With r2SCAN, we obtain for Ba4Te3Se (Im-3m) a volume of 37 A^3/atom.
Calculations on tetragonal strontium gallium oxide Sr<sub>3</sub>Ga<sub>2</sub>O<sub>6</sub> (I4/mmm, no. 139) with HSE06 yield a volume of 14 A^3/atom.
With r2SCAN, we obtain for Ag5Cu2Au (Pmm2) a volume of 16 A^3/atom.
Calculations on monoclinic Ag1 Al1 Ba1 Ga1 Sn1 (C2, no. 5) with r2SCAN yield a volume of 25 A^3/atom.
With PET-OMat-S+D3(BJ) (machine-learned potential), we obtain for monoclinic Pt1 S4 Se2 Ti2 (Cm, no. 8) a volume of 19 A^3/atom.
With PET-OMat-S (machine-learned potential), we obtain for orthorhombic Cu2 Ge1 Se3 Te1 Zn1 (Amm2, no. 38) a volume of 24 A^3/atom.
Calculations on ZrTiSi (P4/nmm) with PET-OMAD-S (machine-learned potential) yield a volume of 17 A^3/atom.
Calculations on monoclinic Ba2 Bi1 O8 Sb3 (Cm, no. 8) with MACE-MPA-0+D3(BJ) (machine-learned potential) yield a volume of 21 A^3/atom.
Calculations on orthorhombic Br2 O4 Sn3 Te1 (Amm2, no. 38) with r2SCAN yield a volume of 20 A^3/atom.
With PBEsol, we obtain for tetragonal nickel zirconium germanide Ni<sub>2</sub>ZrGe<sub>2</sub> (P4/nmm, no. 129) a volume of 14 A^3/atom.
Calculations on orthorhombic barium silver aluminum selenide BaAg<sub>2</sub>AlSe<sub>4</sub> (I222, no. 23) with PET-MAD-S 1.6 (machine-learned potential) (remark: doubtful) yield a volume of 26 A^3/atom.
With r2SCAN, we obtain for trigonal rubidium potassium silver telluride RbKAg<sub>2</sub>Te<sub>2</sub> (P-3m1, no. 164) a volume of 33 A^3/atom.
Calculations on monoclinic tantalum niobium oxide TaNb<sub>3</sub>O<sub>10</sub> (Pm, no. 6) with BLYP yield a volume of 18 A^3/atom.
With PBEsol, we obtain for monoclinic Y-Rh-Bi compound YRhBi<sub>2</sub> (C2/m, no. 12) a volume of 24 A^3/atom.
Calculations on orthorhombic C1 Ge1 La1 Zn2 (Cmcm, no. 63) with PET-OMAD-S (machine-learned potential) yield a volume of 17 A^3/atom.
With r2SCAN, we obtain for monoclinic potassium rhodium selenide KRhSe<sub>2</sub> (C2/m, no. 12) a volume of 23 A^3/atom.
Calculations on triclinic Ti-Nb-Mo-Al compound Ti<sub>3</sub>NbMo<sub>2</sub>Al<sub>4</sub> (P1, no. 1) with r2SCAN yield a volume of 16 A^3/atom.
With r²SCAN+rVV10, we obtain for Ti4MoCo3 (P4/mmm) a volume of 13 A^3/atom.
With r2SCAN, we obtain for hexagonal Pd-Cu compound Pd<sub>3</sub>Cu (P6<sub>3</sub>/mmc, no. 194) a volume of 14 A^3/atom.
Calculations on monoclinic Ni-Co-Au-In compound Ni<sub>4</sub>CoAu<sub>2</sub>In<sub>3</sub> (Pm, no. 6) with PBEsol yield a volume of 16 A^3/atom.
Calculations on monoclinic Ca-Mg-Au-In compound CaMgAuIn (C2/m, no. 12) with PBEsol yield a volume of 23 A^3/atom.
With PBEsol, we obtain for rhombohedral Cd1 In4 P4 Se1 (R3m, no. 160) a volume of 26 A^3/atom.
When KAuSe (Cmcm) is measured, the volume is 29.27 Å³/atom (diffraction). With SevenNet-l3i5 (machine-learned potential), we obtain for orthorhombic potassium gold selenide KAuSe (Cmcm, no. 63) a volume of 33 A^3/atom.
With rVV10, we obtain for orthorhombic Nb1 S6 Se2 W3 (Amm2, no. 38) a volume of 20 A^3/atom.
Calculations on MgNi2Pd2Ag4 (Immm) with EAM (force field) yield a volume of 16 A^3/atom.
Calculations on monoclinic strontium lanthanum yttrium oxide Sr<sub>2</sub>LaYO<sub>8</sub> (Cm, no. 8) with HSE06 yield a volume of 16 A^3/atom.
Calculations on IrCo3Te8 (C2/m) with r²SCAN+rVV10 yield a volume of 23 A^3/atom.
Calculations on monoclinic hafnium titanium selenide HfTiSe<sub>4</sub> (Pc, no. 7) with PBEsol yield a volume of 21 A^3/atom.
With MACE-MPA-0 (machine-learned potential), we obtain for In5Cl3I2 (C2/m) a volume of 39 A^3/atom.
With PET-MAD-S 1.6 (machine-learned potential), we obtain for CsNaTlBi (R3m) a volume of 41 A^3/atom.
In experiments on LuTaO4 (P2/c), the volume is 11.92 Å³/atom (diffraction). With PBEsol, we obtain for tetragonal lutetium tantalate (I4<sub>1</sub>/a, no. 88) a volume of 12 A^3/atom.
With PBEsol, we obtain for triclinic Al1 As2 Ga4 N3 (P1, no. 1) a volume of 15 A^3/atom.